We ran r2SCAN meta-GGA on orthorhombic TiNbN2 (#25) and found that its bulk modulus is 295 GPa.
When tetragonal LaFe2P2 (#139) is calculated with DFT (PBEsol), the mean density of states in a window of roughly ±0.2 eV centred on EF is 0.694 states/eV per atom.
We ran DFT (PBEsol) on GaTiTaO6 (P42nm) (at 2.5 GPa) and found that its volume per atom is 11 Å3/atom.
When Mg2SnSiN4 (I-4) (-1% biaxial strain in the (001) plane) is calculated with DFT (PBEsol), the volume per atom is 12 Å3/atom.
When α-Sn2P2O7 (P21/c) (-1.5% biaxial strain in the (001) plane, other dimensions held) is calculated with HSE06@PBE, the computed band gap Eg is 4.1 eV.
We ran DFT (PBE) on tetragonal Cd7Sn (#123) and found that its mean density of states in a window of roughly ±0.2 eV centred on EF is 0.372 states/eV per atom.
We ran DFT (PBEsol) on monoclinic ordered Hf0.25Zr0.75Se2 (#12) (under uniaxial strain of -1.2% in the [100] direction) and found that its total energy per atom referenced to zero strain is 0.763 meV per atom and its uniaxial stress (tension positive) is -0.775 GPa.
When hexagonal Zn2Al2O5 (#194) is calculated with DFT (PBEsol), the CBM effective mass is 0.30 m0.
We ran r2SCAN meta-GGA on CrNbS4 (Cmmm) (spins alternating (010) planes) and found that its magnetic moment is 0.0 μB per atom.
We ran DFT (PBEsol) on hexagonal Y4As2Te3 (#187) (at the lattice parameters of Y4As2Se3) and found that its single-crystal elastic constant C11 is 99.03 GPa, its single-crystal elastic constant C12 is 122.7 GPa, its single-crystal elastic constant C13 is 51.24 GPa, its single-crystal elastic constant C33 is 112.5 GPa and its single-crystal elastic constant C44 is 8.16 GPa.
When monoclinic YInN2 (#8) is calculated with DFT (PBEsol), the lattice parameter a is 17.23 angstrom, the b-axis length is 3.396 angstrom, the cell length c is 5.846 angstrom, the ρ_calc is 7.165 g/cm³, the average distance from each atom to its closest neighbor is 2.336 angstrom and the conventional unit cell angle β is 109.6 degrees.
We ran CHGNet 0.3.0 (machine-learned potential) on monoclinic FeNiO2 (#12) (ε = -2.25% along [010], all other strain components zero) (remark: doubtful: it relaxed to a cell whose proportions differ from the given one's by over 8%) and found that its total energy per atom referenced to zero strain is 2.461 meV per atom and its uniaxial stress (tension positive) is -3.542 GPa.
When L12 Ni3Ge is calculated with DFT (PBEsol) (remark: doubtful), the mean density of states in a window of roughly ±0.2 eV centred on EF is 0.481 states/eV per atom.
We ran PBE+U on orthorhombic KMnGaF6 (#74) and found that its largest single-site spin moment (m_max) is 4.670 Bohr magnetons.
We ran PET-MAD-S 1.6 (machine-learned potential) on orthorhombic Ga3NPAs (#44) (remark: without LO-TO splitting) and found that its maximum zone-center phonon frequency (no LO-TO splitting) is 488 cm⁻¹.
We ran PET-OMAD-S (machine-learned potential) on monoclinic Ir2Pt2GeSi3 (#6) and found that its formation energy from the elements is -0.7 eV atom⁻¹.
We ran DFT (PBEsol) on monoclinic ordered PtGe0.5Si0.5 (#6) (remark: doubtful: it includes the strain energy of another functional's geometry) and found that its formation energy from the elements is -0.5 eV atom⁻¹.
When Ag3As (Pmm2) (+2% biaxial strain in the (001) plane, other dimensions held) is calculated with DFT (PBEsol), the mean density of states in a window of roughly ±0.2 eV centred on EF is 0.308 states/eV per atom, the mean carrier speed at the Fermi energy is 7.430 10⁵ m/s, the total energy per atom referenced to zero strain is 9.110 meV per atom and the mean in-plane stress (negative in compression) is 4.227 GPa.
When GeSi3 (P-6m2) is calculated with Tersoff (force field), the volume per atom is 21 Å3/atom.
We ran GFN1-xTB (tight binding) on alpha-trisilicon tetranitride (biaxially strained by +0.5% in the (0001) plane) (remark: doubtful) and found that its orientationally averaged effective hole mass (harmonic average) is 2.507 m0.
We ran DFT-LDA on tetragonal LaRu2Ge2 (#139) (external pressure of 8 GPa) and found that its volume per atom is 17 Å3/atom.
We ran DFT-LDA on hexagonal CoCu (#187) (under uniaxial strain of +2% in the [11-20] direction) and found that its mean density of states in a window of roughly ±0.2 eV centred on EF is 1.041 states/eV per atom, its mean carrier speed at the Fermi energy is 3.120 10⁵ m/s, its spin polarisation near the Fermi level is -68.09 %, its largest single-site spin moment (m_max) is 1.560 Bohr magnetons, its total energy per atom referenced to zero strain is 2.768 meV per atom and its uniaxial stress (tension positive) is 3.674 GPa.
When ScInO3 (R32) (+1% biaxial strain in the (0001) plane) is calculated with mBJ, the orientationally averaged effective hole mass (harmonic average) is 1.701 m0.
We ran r²SCAN+rVV10 on orthorhombic ZnSiN2 (Pna21) (+0.5% uniaxial strain along [100]) and found that its orientationally averaged effective hole mass (harmonic average) is 1.158 m0.
When cubic MnGa4 (#229) is calculated with r2SCAN meta-GGA (remark: doubtful), the mean density of states in a window of roughly ±0.4 eV centred on EF is 0.246 states/eV per atom.
We ran RPBE+D3 on tetragonal LiMg6GaO8 (#123) and found that its computed band gap Eg is 2.5 eV.
We ran DFT (PBEsol) on MgZnTe2 (Cm) (Cm order with 54% unlike pairs) (remark: doubtful: it includes the strain energy of another functional's geometry) and found that its total energy minus that of the Cm configuration in which 58% of pairs are unlike is 4.296 meV per atom.
We ran r2SCAN meta-GGA on tetragonal Cd2HgTe3 (#119) (biaxially strained by -0.8% in the (001) plane) and found that its frequency of the lowest Γ-point optical mode (negative values denote imaginary frequencies) is 23.49 cm⁻¹.
When VSe (P63/mmc) is measured, the volume is 16.59 Å³/atom (diffraction). We ran DFT (PBEsol) on orthorhombic VSe (vanadium(II) selenide) (#63) and found that its volume per atom is 17 Å3/atom.
When trigonal ordered Ga0.5Al0.5P (#156) (under uniaxial strain of -1.6% in the [0001] direction) is calculated with GFN1-xTB (tight binding), the total energy per atom referenced to zero strain is 2.341 meV per atom and the uniaxial stress (tension positive) is -2.037 GPa.
When trigonal ordered Mg0.25Zn0.75O (#156) (biaxially strained by +0.5% in the (0001) plane) is calculated with r2SCAN meta-GGA, the lattice parameter a is 3.268 angstrom, the cell length c is 10.31 angstrom, the ρ_calc is 4.953 g/cm³, the average distance from each atom to its closest neighbor is 1.977 angstrom, the smallest first-neighbour distance of zinc is 1.978 angstrom and the maximum first-shell bond length around zinc is 1.992 angstrom.
When a two-dimensional crystal of InS (indium(II) sulfide) (uniaxial ΔL/L0 = -1.6% along the in-plane direction orthogonal to a shortest lattice vector) is calculated with PBE+D2, the electron affinity (EA) is 4.6 eV.